Calculated properties

We ran r2SCAN on the molybdenum vanadium nitride MoV4N5 (space group R-3m, rhombohedral) (at 8 GPa) and found that its volume per atom is 8.7 A^3/atom.
We ran PBEsol on FeGaO3 (gallium iron oxide) (space group R32, rhombohedral) (remark: not the ground state) and found that its volume per atom is 9.9 A^3/atom.
We ran PBE on ZrO2 (space group Pbcn) and found that its volume per atom is 13.0 A^3/atom. As measured, ZrO2 (P21/c) has a volume of 11.88 Å³/atom (diffraction).
When In2O3 (indium sesquioxide) (space group P-3m1, trigonal) is calculated with PBE, the volume per atom is 13.0 A^3/atom. When In2O3 (R-3c) is measured, the volume is 12.61 Å³/atom (diffraction).
When TlMnGe2O6 (space group C2/c, monoclinic) is calculated with PBE+U, the volume per atom is 13.8 A^3/atom.
We ran PET-OMat-S (machine-learned potential) on SbFeO3 (space group R3c, rhombohedral) (+1% biaxial strain in the (0001) plane) and found that its volume per atom is 14.0 A^3/atom.
When FeCo2Ni intermetallic (space group P3m1, trigonal) is calculated with MACE-MPA-0 (machine-learned potential), the volume per atom is 11.3 A^3/atom.
We ran PET-MAD-S 1.6 (machine-learned potential) on Zr6AlSiC4 (space group P-6m2, hexagonal) and found that its volume per atom is 15.7 A^3/atom.
We ran MACE-MPA-0 (machine-learned potential) on the lanthanum yttrium lutetium oxide La2YLuO6 (space group P3m1, trigonal) (at 3 GPa) and found that its volume per atom is 14.5 A^3/atom.
When the indium aluminum phosphide In5AlP6 (space group P-4m2, tetragonal) (at 1.5 GPa) is calculated with PET-OMAD-S (machine-learned potential), the volume per atom is 24.0 A^3/atom.
We ran r2SCAN on NbP (niobium monophosphide) (space group I41md, tetragonal) and found that its volume per atom is 15.9 A^3/atom.
We ran PBE on the tungsten ruthenium iridium oxide WRuIr2O8 (space group Cmmm, orthorhombic) and found that its volume per atom is 11.1 A^3/atom.